Simulation summary

## HfZrSnN (P$\bar{6}$m2, #187)
PBEsol results
stiffness matrix element C33: 266.4 GPa
stiffness matrix element C44: 95.83 GPa
isotropic Poisson ratio (VRH): 0.278
polycrystalline P-wave velocity: 5.115 km s⁻¹
shear sound speed (polycrystalline): 2.837 km s⁻¹
Θ$_{D}$ (elastic): 368.8 K

## CdO (R3m), +2% uniaxial strain along [0001]
PBEsol results
atomic volume: 16.2 A^3/atom
experiment: unstrained CdO (Fm-3m): volume = 12.94 Å³/atom (diffraction)

## ZrPt2S2Te4 (P3m1), +2.25% biaxial strain in the (0001) plane
r²SCAN+rVV10 results
remark: without LO-TO splitting
highest phonon wavenumber at q = 0 (without LO–TO splitting): 285 cm⁻¹

## PtSO$_{4}$ (I$\bar{4}$, #82)
mBJ results
remark: doubtful
direction-averaged hole mass m$_{h}$ (harmonic mean): 3.415 m₀

## Pd$_{3}$S$_{2}$ (R32, #155)
WC results
mean density of states in a window of roughly ±0.2 eV centred on E$_{F}$: 0.356 states/eV per atom

## calcite CaCO3 (R-3c), at 5 GPa
LDA results
atomic volume: 11.1 A^3/atom
experiment: CaCO3 (R-3c) at ambient pressure: volume = 12.20 Å³/atom (diffraction)

## BeLiVO4 (I-4)
LDA results
average electron effective mass: 3.67 m₀

## NbO (R$\bar{3}$m, #166)
LDA+SOC results
remark: without LO-TO splitting
highest phonon wavenumber at q = 0 (without LO–TO splitting): 414 cm⁻¹

## YSc$_{4}$InN$_{6}$ (P$\bar{3}$m1, #164)
r2SCAN results
stiffness matrix element C13: 94.18 GPa
stiffness matrix element C33: 403.9 GPa
stiffness matrix element C44: 122.9 GPa
isotropic Poisson ratio (VRH): 0.220
polycrystalline P-wave velocity: 8.471 km s⁻¹
shear sound speed (polycrystalline): 5.075 km s⁻¹

## Ba3Mg3Sb2AsH3 (R3)
N12 results
average high-frequency dielectric constant: 9.663
mean long-wavelength refractive index: 3.108
refractive index difference n$_{e}$ − n$_{o}$: -0.244

## CsBeBrCl$_{2}$ (Cc, #9), [100] axis strained uniaxially by +1.2%
r2SCAN results
remark: without LO-TO splitting
highest phonon wavenumber at q = 0 (without LO–TO splitting): 597 cm⁻¹

## CaMo2O5 (P21/m), +1.5% biaxial strain in the (100) plane
r2SCAN results
lowest optical phonon frequency at Γ (imaginary shown as negative): -92.49 cm⁻¹